{"compound": "cubic Cu3Ge", "space_group": "Pm-3m", "method": "DFT-PBEsol", "room-temperature resistivity [μΩ cm]": 5.8}
{"compound": "ScTaB4", "space_group": "P6/mmm", "method": "DFT-r2SCAN", "room-temperature resistivity [μΩ cm]": 7.5}
{"compound": "cubic Zr4C3N", "space_group": "Pm-3m", "method": "DFT-PBEsol", "room-temperature resistivity [μΩ cm]": 16.9}
{"compound": "V6CN5", "space_group": "Amm2", "method": "DFT-r2SCAN", "room-temperature resistivity [μΩ cm]": 21.2}
{"compound": "monoclinic RhAl", "space_group": "P2/m", "method": "DFT-r2SCAN", "room-temperature resistivity [μΩ cm]": 19.2}
{"compound": "orthorhombic Ba2GaSi", "space_group": "Amm2", "method": "DFT-PBEsol", "room-temperature resistivity [μΩ cm]": 168.3}
{"compound": "MoNi4", "space_group": "I4/m", "method": "DFT-r2SCAN", "room-temperature resistivity [μΩ cm]": 33.6, "observed": "resistivity = 48 μΩ cm (298 K)"}
{"compound": "tetragonal ZrTiAg2Cu2In2", "space_group": "P-4m2", "system": "on the lattice of ZrTiPd2Cu2In2", "method": "DFT-r2SCAN", "room-temperature resistivity [μΩ cm]": 21.4}